Li8Tc6O25 (P1, triclinic)
functional: r2SCAN
calculated least direct gap: 1.69 eV

thallium indium disulfide-III
functional: r²SCANh
net magnetic moment: 0.00 μB per atom

Lu2MnO2I4 (P-4m2, tetragonal)
functional: PBE
magnetisation μ0M in PBE: 0.00 T

Ra2SbCl (Fm-3m, cubic)
functional: HSEsol
formation energy: -1.65 eV per atom

olivine MnFeSiO4
functional: r²SCAN+U
formation energy: -2.37 eV per atom

Ba5FeCr2O8 (Pmmm)
functional: r²SCAN+U
net magnetic moment: 0.00 μB per atom

monoclinic strontium zinc tungstate, gap: HSE06, wavelength: 589, thickness: 500
functional: r²SCAN with independent particles and HSE06's gap, where absorption reaches 1 per μm
remark: by direct transitions alone, 0.20 eV above the indirect gap
photon energy at which absorption reaches 1 per μm: 4.81 eV

La2Y4Se11 (Pm, monoclinic)
functional: r2SCAN
density: 5.87 g/cm³
energy above competing phases: 45 meV/atom
cohesive energy: 5.03 eV/atom

BaMn2N2 (I4/mmm, tetragonal), transition: Néel
functional: PBE+U linear response, Monte Carlo
Néel temperature by linear response: 899 K

HfVCoAl (F-43m, cubic)
functional: PBE
largest atomic moment: 2.18 μB
magnetisation: 0.58 T
lead of parallel spins over the best other order: 93 meV per magnetic atom

LiNbF6 (lithium hexafluoroniobate) (R-3, rhombohedral)
functional: r2SCAN
shear modulus: 19 GPa
Young's modulus: 37 GPa

TaFeRu2 (Fm-3m, cubic)
functional: PBE
volume: 14.7 Å³ per atom

chalcopyrite CuAlSe2 (I-42d)
functional: r²SCANh
formation energy: -0.82 eV per atom

MnScF6 (C2/c, monoclinic)
functional: r²SCAN+U
calculated band gap: 0.53 eV

UAsTe (P4/nmm, tetragonal)
functional: PBE
net magnetic moment: 0.80 μB per atom
experiment: UAsTe (I4/mmm): saturation moment per atom = 0.43 μB (magnetization)

NbFeP (Pnma, orthorhombic)
functional: PBE
shear modulus: 139.1 GPa
Young's modulus: 352 GPa